Calculated properties

formula	symmetry	system	observed	method	remark	result
tetragonal Ti₂Si (titanium silicide)	I4/mcm, #140	(112) surface plane	-	PBEsol	-	work function 3.8 eV
orthorhombic intermetallic Ca₇Pd₂Au₂	Imm2, #44	-	-	anisotropic Eliashberg theory in r²SCAN	-	superconducting temperature by anisotropic Eliashberg theory in r2SCAN 0.0 K
BeGeAs2	I-42d	temperature: 300	-	HSE06	-	lattice thermal conductivity in its best direction at 300 K by the Boltzmann equation in HSE06 50.98 W/(m K); mean lattice thermal conductivity with one isotope of each element at 300 K by the Boltzmann equation in HSE06 53.54 W/(m K); share of the heat-carrying phonons' scattering that is by four-phonon collisions at 300 K by the Boltzmann equation in HSE06 5.8 %; free path beyond which half of the heat is carried at 300 K by the Boltzmann equation in HSE06 513.6 nm; lattice thermal conductivity along a at 300 K by the Boltzmann equation in HSE06 50.98 W/(m K); lattice thermal conductivity along b at 300 K by the Boltzmann equation in HSE06 50.98 W/(m K)
tetragonal B1 In1 Nd1 Pd4 Rh2	P4mm, #99	-	-	r²SCAN, with independent particles	-	film's extinction coefficient k at 365 nm 2.59; film's refractive index n at 365 nm 2.22
monoclinic F1 Li4 O4 V1	Cc, #9	-	-	r²SCAN	-	formation energy -2.6 eV per atom
NbV5	P-3m1	-	-	r²SCAN	-	largest atomic moment 1.30 μB; magnetisation 0.00 T; size of the spin polarisation at Fermi level 0.00 %; lead of parallel spins over the best other order -63 meV per magnetic atom
Y3Ge5	Fdd2	(101) surface	-	r²SCAN	-	surface energy 0.9 J/m²
rhombohedral ZnSnF₆ (zinc tin fluoride)	R3̄, #148	(011̄2) surface plane	-	r²SCAN	may be polar	surface energy 1.7 J/m²
cubic LaRhSi (lanthanum rhodium silicide)	P2₁3, #198	-	superconducting temperature 4.35 K (cubic)	isotropic Eliashberg theory in r²SCAN	-	superconducting temperature by isotropic Eliashberg theory in r2SCAN 0.0 K
cubic Ba₆ZrO₈ (barium zirconium oxide)	Fm3̄m, #225	-	-	MPB, on r²SCAN with the gap of HSE06	-	shortest wavelength at which a waveguide's dispersion is anomalous 695 nm
orthorhombic intermetallic BaPd₂Sn	Pnma, #62	-	-	r²SCAN+rVV10	-	net magnetic moment 0.0 μB per atom
hexagonal intermetallic Zr₆MnBi₂	P6̄2m, #189	-	-	r²SCAN	-	ratio of the second-greatest to the greatest of the three principal plasma energies 0.36; share of sunlight that a flat surface absorbs 46 %; transmittance of daylight through a film 10 nm thick 25 %; plasmonic quality −ε1/ε2 at 633 nm 0.00; reflectance at 633 nm 53 %; contrast of the reflectance between polarisations at 633 nm 3 points
orthorhombic CsYZnTe₃ (cesium yttrium zinc telluride)	Cmcm, #63	-	-	ensemble Monte Carlo (on r²SCAN's valleys corrected by HSE06)	with couplings borrowed from higher states	fall of the electrons' velocity between the field of its maximum and twice that field 26 %; maximum drift velocity of electrons 0.90 10⁷ cm/s; field at which electrons reach 90% of their maximum velocity 71 kV/cm; electron mobility along the field by Monte Carlo 120 cm²/(V s); field at the electrons' peak velocity 96 kV/cm; mean energy of electrons at 100 kV/cm 0.228 eV
tetragonal Ga2 Ge1 N4 Zn1	I4̄2m, #121	-	-	r²SCAN	-	electronic permittivity by r2SCAN 5.53
cubic LaCu₃Cr₄O₁₂ (lanthanum copper chromium oxide)	Im3̄, #204	-	-	r²SCANh	-	calculated band gap 1.4 eV
hexagonal Ca₃AlN₃ (calcium aluminum nitride)	P6₃/m, #176	-	-	r²SCAN	-	shear modulus 54 GPa; Young's modulus 133 GPa
cubic Tm₃InO (thulium indium oxide)	Pm3̄m, #221	-	-	r²SCAN+rVV10	4f moments left out	net magnetic moment 0.0 μB per atom
monoclinic Cu2 S3 Si1 Te1 Zn1	Cm, #8	-	-	r²SCAN	-	lattice thermal conductivity along a at 300 K by the Boltzmann equation in r2SCAN 6.48 W/(m K); lattice thermal conductivity along b at 300 K by the Boltzmann equation in r2SCAN 5.11 W/(m K); lattice thermal conductivity along c at 300 K by the Boltzmann equation in r2SCAN 5.87 W/(m K); free path beyond which half of the heat is carried at 300 K by the Boltzmann equation in r2SCAN 137.7 nm; mean lattice thermal conductivity with one isotope of each element at 300 K by the Boltzmann equation in r2SCAN 5.74 W/(m K); share of the heat-carrying phonons' scattering that is by four-phonon collisions at 300 K by the Boltzmann equation in r2SCAN 12.6 %
tetragonal intermetallic Ti₄Ir₃	I4/mmm, #139	(110) surface plane	-	r²SCAN	-	work function 4.1 eV
Sc3AlN2	P63/mmc	-	-	r²SCAN	-	formation energy -1.6 eV per atom
trigonal intermetallic La₃ZnGa₂	P3̄m1, #164	-	-	r²SCAN	-	net magnetic moment 0.0 μB per atom
YAuAl	Pnma	-	-	r²SCAN	-	shear modulus 51 GPa; Young's modulus 131 GPa
orthorhombic Mg₂ZnO₃ (magnesium zinc oxide)	Cmc2₁, #36	-	-	r²SCAN	-	bulk modulus 132 GPa
monoclinic As1 Sb1 Se3	P2₁/c, #14	-	-	HSE06	-	calculated least direct gap 1.91 eV
orthorhombic C2 Si1 Zr4	Cmcm, #63	(023) surface plane	-	r²SCAN	-	work function 3.5 eV
Ca2GeO4	Pnma	-	volume 14.46 Å³/atom (295 K, diffraction)	HSE06	-	volume 15 Å³ per atom
monoclinic Li4 O8 P2 Zn1	P2₁/c, #14	-	-	r²SCAN+U	-	free path beyond which half of the heat is carried at 300 K by the Boltzmann equation in r2SCAN+U 86.1 nm; share of the heat-carrying phonons' scattering that is by four-phonon collisions at 300 K by the Boltzmann equation in r2SCAN+U 9.0 %
triclinic Sr₃Ru₂O₉ (strontium ruthenium oxide)	P1̄, #2	-	-	r²SCAN with independent particles and HSE06's gap, where absorption reaches 1 per μm	by direct transitions alone, 0.03 eV above the indirect gap	photon energy at which absorption reaches 1 per μm 1.79 eV
triclinic Sc₂Ti₂O₇ (scandium titanium oxide)	P1̄, #2	-	-	r²SCANh	-	calculated band gap 4.1 eV
orthorhombic LuAlB₄ (lutetium aluminum boride)	Pbam, #55	-	-	r²SCAN	-	resistivity times mean free path 23.2 10⁻¹⁶ Ω m²; resistivity times mean free path, along the best axis 14.3 10⁻¹⁶ Ω m²; resistivity times mean free path, along the worst axis 34.4 10⁻¹⁶ Ω m²; spin polarisation of the current, negative for the minority spin 0.00 %
rhombohedral Pd₃Se₂ (palladium selenide)	R32, #155	-	-	r²SCAN	-	width of the hyperbolic range of photon energy 0.00 eV; chroma C* 7; lightness L* 82; redness a* -2; yellowness b* 7; least plasma energy over polarisations 3.38 eV
cubic intermetallic RhZn	Pm3̄m, #221	-	-	r²SCAN	-	phonon-limited resistivity at 300 K along the best direction in r2SCAN 4.70 μΩ cm